Computed values

Within DFT (PBE), La₅Pb₃ (P6₃/mcm) is found to have an electronic DOS in a window of about ±0.4 eV centered on the Fermi energy of 1.090 states/eV per atom.
Ni₄AlSi (P6̄m2) was studied in revTPSS (remark: doubtful: it includes the strain energy of another functional's geometry), where its formation energy per atom equals -0.53 eV per atom.
AlB2N3 (Fmm2) was studied in rev-vdW-DF2, where its lattice parameter a equals 6.307 Å, its b equals 8.166 Å, its lattice parameter c equals 4.690 Å, its crystal density equals 2.492 g cm⁻³ and its average nearest-neighbor distance equals 1.518 Å.
ZnO was studied in DFT (PBEsol), where its bulk modulus K equals 146 GPa. Measurements on it find a bulk modulus of 142.6 GPa (wurtzite, x-ray diffraction under pressure).